Within Boltzmann equation in r²SCAN+rVV10, with S's mass set to 79, AgMgInS3 (Cm, monoclinic) (temperature: 300, grain: 20, mass of: S, mass: 79.0) is found to have a share of the lattice thermal conductivity that is tunnelling between modes at 300 K by the Boltzmann equation in r2SCAN, with one element's mass changed of 6.17 %, a share of the heat-carrying phonons' scattering that is by four-phonon collisions at 300 K by the Boltzmann equation in r2SCAN, with one element's mass changed of 32.5 %, a free path beyond which half of the heat is carried at 300 K by the Boltzmann equation in r2SCAN, with one element's mass changed of 22.0 nm, a lattice thermal conductivity along a at 300 K by the Boltzmann equation in r2SCAN, with one element's mass changed of 1.38 W/(m K), a lattice thermal conductivity along b at 300 K by the Boltzmann equation in r2SCAN, with one element's mass changed of 1.96 W/(m K) and a lattice thermal conductivity along c at 300 K by the Boltzmann equation in r2SCAN, with one element's mass changed of 1.22 W/(m K). Cs2NiO2 (I4/mmm, tetragonal) was studied in Boltzmann equation in r²SCAN+U, where its mean width of the phonons, as a share of their frequency, in r2SCAN+U at 300 K equals 11.5 %. Within r²SCAN+U, β-bismuth ferrite (Pnma, orthorhombic) is found to have a bulk modulus of 181 GPa. Measurements on BiFeO3 (R3c) find a bulk modulus of 100 GPa (powder, synchrotron XRD in a diamond anvil cell at room temperature). Cu3SbS3 (P212121) was studied in r2SCAN, where its density equals 5.06 g/cm³, its energy above competing phases equals 39 meV/atom and its cohesive energy equals 3.57 eV/atom. Measurements on Cu3SbS3 (skinnerite, P21/c) find a density of 5.1 g/cm³ (calculated from X-ray cell). Within r2SCAN, Sc6Fe2Cd (Immm) is found to have a bulk modulus of 65 GPa. Hf3NbC4 (R-3m, rhombohedral) was studied in time-dependent r²SCAN, where its main peak of electron energy loss by TDDFT equals 22.7 eV. fresnoite-type Rb2V3O8 was studied in r²SCAN+U, where its density equals 3.38 g/cm³ and its energy above competing phases equals -25 meV/atom. Mg3CdSe4 (P-43m, cubic) was studied in Boltzmann equation in r²SCAN, where its share of the lattice thermal conductivity that is tunnelling between modes at 300 K by the Boltzmann equation in r2SCAN equals 1.36 %, its ratio of the best direction's lattice thermal conductivity to the worst's at 300 K by the Boltzmann equation in r2SCAN equals 1.00, its lattice thermal conductivity in its worst direction at 300 K by the Boltzmann equation in r2SCAN equals 9.35 W/(m K), its mean width of the phonons, as a share of their frequency, in r2SCAN at 300 K equals 0.8 % and its mean lattice thermal conductivity at 300 K by the Boltzmann equation in r2SCAN equals 9.35 W/(m K). AgAsS (Pca2_1, orthorhombic) was studied in r²SCAN+D4, where its energy of formation equals -0.02 eV per atom. tetragonal PbTiO3 (P4mm) was studied in r²SCAN+U, where its share of the heat-carrying phonons' scattering that is by four-phonon collisions at 300 K by the Boltzmann equation in r2SCAN+U equals 14.4 %. Hf2AlN MAX phase was studied in Boltzmann equation in r²SCAN+rVV10 (remark: without scattering by electrons; metallic, and in good metals electrons carry most of the heat; the lattice part leaves out scattering by electrons, so may be too high), where its electronic thermal conductivity by Wiedemann Franz at 300 K (r2SCAN) equals 40.00 W/(m K), its ratio of the best direction's lattice thermal conductivity to the worst's at 300 K by the Boltzmann equation in r2SCAN equals 1.72, its lattice thermal conductivity in its worst direction at 300 K by the Boltzmann equation in r2SCAN equals 17.04 W/(m K) and its mean lattice thermal conductivity in r2SCAN with dispersion forces at 300 K equals 25.26 W/(m K). Within AMSET without the carriers' screening of phonons (r²SCAN's bands fitted to HSE06's, with spin-orbit coupling), YMoB4 (Pbam, orthorhombic) is found to have a share of polar phonons in the pure crystal's scattering of holes at 900 K of 84 %, a ratio of the best axis's peak power factor with holes at 900 K by AMSET to the worst axis's at that doping of 9.0, a peak power factor with holes at 900 K by AMSET along the best axis of 181.9 μW/(cm K²), a conductivity with 10¹⁹ holes per cm³ at 900 K by AMSET of 236 S/cm and a mobility with 10¹⁹ holes per cm³ at 900 K by AMSET of 67 cm²/(V s). Within HSE06+D3, Sb4Te3Se3 (Pmc21) is found to have a computed least direct gap of 1.17 eV, a computed band gap with spin-orbit coupling of 0.82 eV, a density of 6.43 g/cm³ and an energy above competing phases of 37 meV/atom. When Sb2Se1.5Te1.5 (alloy) is measured, the optical gap is 0.09 eV (optical properties). Within HSE06, FeTi2O5 (Cmcm) (remark: without scattering by spins) is found to have a lattice thermal conductivity along a at 300 K by the Boltzmann equation in HSE06 of 7.96 W/(m K), a lattice thermal conductivity along b at 300 K by the Boltzmann equation in HSE06 of 6.96 W/(m K), a lattice thermal conductivity along c at 300 K by the Boltzmann equation in HSE06 of 6.82 W/(m K), a mean lattice thermal conductivity with one isotope of each element at 300 K by the Boltzmann equation in HSE06 of 7.26 W/(m K) and a lattice thermal conductivity in its best direction at 300 K by the Boltzmann equation in HSE06 of 7.96 W/(m K). Within r2SCAN, TaV2C (P6_3/mmc, hexagonal) is found to have a density of 9.62 g/cm³, an energy above competing phases of 174 meV/atom, a cohesive energy of 6.55 eV/atom and a states at Fermi level of 1.04 per eV per atom. Within r2SCAN, SrCuScSe3 (Cmcm) is found to have a net moment of 0.00 μB per atom. Within r2SCAN, the (01-18) face of Zr4CN3 (R-3m, rhombohedral) is found to have a surface energy of 1.62 J/m². Within r²SCAN+rVV10, the (130) surface of Mg3TeSe2 (Immm) is found to have a surface energy of 0.45 J/m². Within r2SCAN, double perovskite Sr2MnTeO6 (P2_1/c, monoclinic) is found to have a highest vibration at Γ, without the longitudinal shift of 686 cm⁻¹, a share of the strongest infrared line in the strength of all of 12 %, a strength of the strongest infrared line of 785 km/mol per formula unit and a strength per volume of all the infrared lines of 50.07 km/mol per Å³. Within r2SCAN, Zr4GeSb7 (Pm, monoclinic) is found to have a net moment of 0.00 μB per atom. Within r²SCAN's bands fitted to HSE06's (with spin-orbit coupling), sulvanite-type copper vanadium selenide is found to have a band gap of the bands used, in HSE06 with spin-orbit coupling of 1.68 eV. rubidium carbodiimide (Rb2CN2) (C2/m, monoclinic) was studied in HSE06, where its computed least direct gap equals 4.23 eV. GaSiTe3 (P-31m, trigonal) was studied in HSE06+D3, where its energy of formation equals -0.20 eV per atom. HoPtAl (Pnma, orthorhombic) was studied in r2SCAN, where its phonon-limited resistivity at 300 K along the best direction in r2SCAN equals 25.52 μΩ cm.